Simulation summary

At the DFT-PBEsol level, GePb2Si2C4Sn (space group P1) (-1% uniaxial strain along [001]) (remark: without LO-TO splitting) shows a highest Γ-point phonon frequency of 740 cm⁻¹.
At the DFT-r2SCAN level, Hf4AsC2S (space group P-6m2) shows a density of electronic states g(E) within roughly 0.2 eV on either side of the Fermi level of 0.330 states/eV per atom.
At the DFT (LDA) level, Hf4GeC3 (space group Pm-3m, No. 221) shows a heat of formation of -0.5 eV/atom.
At the PET-OMat-S (machine-learned potential) level, Sn2GeSi (space group C2) (-1.2% uniaxial strain along [100]) shows a volume per atom of 28 Å³ per atom.
According to MACE-MPA-0+D3(BJ) (machine-learned potential), CsLiCdS2 (space group I-4m2, No. 119) has a volume per atom of 25 Å³ per atom.
At the DFT (LDA) level, ordered TiS0.5Se0.5Te (space group P3m1, No. 156) shows a volume per atom of 22 Å³ per atom.
According to M11-L, Hf2SiN4 (space group P-3m1, No. 164) (on the lattice of Hf2CN4) has a density of electronic states g(E) within roughly 0.2 eV on either side of the Fermi level of 0.044 states/eV per atom.
At the DFT-r2SCAN level, Pt3Au6ZnHg2 (space group Cmm2, No. 35) (-1% biaxial strain in the (100) plane) (remark: doubtful) shows an energy relative to the unstrained structure of 1.247 meV per atom.
According to rev-vdW-DF2, chromium disilicide (space group Fddd, No. 70) (+2% biaxial strain in the (001) plane) has a volume per atom of 12 Å³ per atom. In experiments on unstrained CrSi2 (P6422), the volume is 12.02 Å³/atom (diffraction).
At the DFT-HSE06 level, Ti3NbC2N2 (space group Cmmm) shows a calculated bandgap of 0.0 eV.
At the DFT-HSE06 level, IrNiCuAl3 (space group P4mm) (remark: without LO-TO splitting) shows a highest Γ-point phonon frequency of 414 cm⁻¹.
According to MS-PBEl, Mg2Hf3Cu (space group P4/mmm, No. 123) (remark: doubtful: it includes the strain energy of another functional's geometry) has a heat of formation of 0.1 eV/atom.
At the DFT-PBEsol level, ZnInGaSe3Te (space group P1, No. 1) (remark: doubtful) shows a static ε_r of 12.
According to DFT-r2SCAN, ordered Hf0.5Zr1.5Pd (space group P4mm, No. 99) has a density of electronic states g(E) within roughly 0.4 eV on either side of the Fermi level of 0.666 states/eV per atom.
According to DFT-HSE06, Cd2Mg5Se7 (space group R3m, No. 160) has a calculated bandgap of 2.6 eV.
At the MACE-MPA-0 (machine-learned potential) level, EuCuCoP2 (space group I-4m2, No. 119) (remark: without LO-TO splitting) shows a highest Γ-point phonon frequency of 307 cm⁻¹.